[evGW0@r²SCAN] m-zirconium dioxide, -3.6% [010] uniaxial strain, lateral dimensions fixed: computed direct band gap = 6.024 eV [observed: unstrained ZrO2 (monoclinic, P21/c): smallest direct gap 5.3 eV (electron energy loss spectroscopy)]
[evGW@r²SCAN] tetragonal La2NbAsO8 [No. 119], -1% isotropic strain within the (100) plane: computed band gap E_g = 7.75 eV
[DFT (PBEsol)] trigonal InGa5As6 [No. 157]: computed band gap E_g = 0.19 eV
[MS2] SnGeSi4 [I-4m2]: computed direct band gap = 0.688 eV
[optB86b-vdW] monoclinic In2AlP2As [No. 8]: computed direct band gap = 0.840 eV
[r²SCAN+SOC] rhombohedral Al4Sb3As [No. 166]: mean atomic volume = 22.1 Å³ per atom
[r²SCAN+rVV10] trigonal Sn2Sc2Te5 [No. 164] (remark: without LO-TO splitting): highest Γ-point phonon frequency = 233 cm^-1
[HSE06 hybrid DFT] hexagonal MgTa3B8 [No. 191]: mean atomic volume = 9.2 Å³ per atom
[r²SCAN+D3(BJ)-ATM] rhombohedral Mo2SSe2Te [No. 160], -1.2% isotropic strain within the (0001) plane: strain energy per atom = 4.204 meV/atom, ⟨σ_∥⟩ (tension positive) = -2.711 GPa
[DFT (PBEsol)] monoclinic PtAl [No. 12]: EPC constant λ = 0.242, electron MFP at room temperature = 20.52 nm
[HSE06 hybrid DFT] monoclinic NaLi3Sr2Se4 [No. 8]: electron effective mass m* = 0.26 m₀
[DFT (PBEsol)] orthorhombic Ga5AlP4Sb2 [No. 25], +0.75% isotropic strain within the (001) plane: strain energy per atom = 0.908 meV/atom, ⟨σ_∥⟩ (tension positive) = 0.847 GPa